formula; symmetry; system; functional; remark; calculated bandgap energy [eV]; observed
C4H9NO4Se; Pc; external pressure of 3 GPa; HSE06+D3; -; 5.0; -
Mg2Ga2S5; P-3m1; -1% biaxial strain in the (0001) plane; HSE06+D3; -; 2.6; -
Pt4Cd3Al; I4/mmm; -; optB86b-vdW; -; 0.0; -
CuAgNi2Al2; Amm2; -; r2SCAN+rVV10; -; 0.0; -
HgBiAsSe; R3m; -; MN15; -; 1.3; -
TiSiO4; P21; -; B1WC; -; 5.3; -
GaSiO3; P-31m; -; HSE12; -; 5.9; -
InBPSb; P3m1; uniaxial [1-100] strain of -3.6%, laterally clamped; rSCAN; doubtful: the gap is so narrow that the bands may be crossed or inverted; 0.0; -
PbNbO3; Pm-3m; -; r2SCAN+rVV10; -; 0.0; -
half-Heusler ErNiSb; -; under biaxial strain of +2% in the (110) plane; HSE12s; -; 0.0; -
Ta3Zr2CN4; P3m1; lattice fixed to that of Ta3Nb2CN4; HSE; -; 0.0; -
MoWTl2O8; Pmmm; -; PBEsol+DMFT; -; 0.0; -
fcc Ar; -; -; HSE03; -; 9.9; band gap = 14.16 eV (limit of the j=3/2 exciton series)
TaAg5Zn4; P4/mmm; -; HSEsol; -; 0.0; -
Ac2HfN2S2; I4/mmm; -; revPBE0; -; 2.7; -
ordered Sb2S1.5Se1.5; -; freestanding sheet, strained +1% along both in-plane axes; HSE06@PBE; -; 1.6; -
KNa2YCl6; R3; under biaxial strain of -3% in the (0001) plane; HSE; -; 6.8; -
IrSeBr; Pmmn; at 2 GPa; r2SCAN+D3(BJ); -; 0.0; -
CdBAsO5; P3121; -; HSE; -; 3.6; -
V4AlSn; I422; lattice fixed to that of Ta4AlSn; HSE; -; 0.0; -
NaInHfF6; P312; -; LC-ωPBE; doubtful: the run may have ended in a false, metastable or unconverged electronic or spin state; 11.2; -
CsInS2; R-3m; -; GGA-PBEsol; -; 1.9; -
Au7Ge; Fm-3m; -; N12-SX; -; 0.0; -
SrCu2AsF8; P-1; -; PBEsol+DMFT; -; 0.0; -
Sc4RhCo2Hg; R-3m; (0001) biaxial strain, ε∥ = +2.4%, ε⊥ = 0; HSE12; -; 0.0; -
Mn3Co4Ge; P4/mmm; -; SOGGA; -; 0.0; -
Be3SeTe2; Cc; -; GGA-PBEsol; -; 1.9; -
SiSn; P3m1; -0.75% biaxial strain in the (0001) plane; B1WC; -; 1.2; -
InTe; -; sheet, on the lattice of InSe; HSE06@PBE; -; 1.8; -
FeCo4Pt; F-43m; -; PBEsol+DMFT; -; 0.0; -
Ba2PtPdSn4; Amm2; -; GGA-PBEsol; -; 0.0; -
C20H10N2; P-1; external pressure of 6 GPa; HSE06+D3; doubtful: the cell isn't fully relaxed; 1.2; -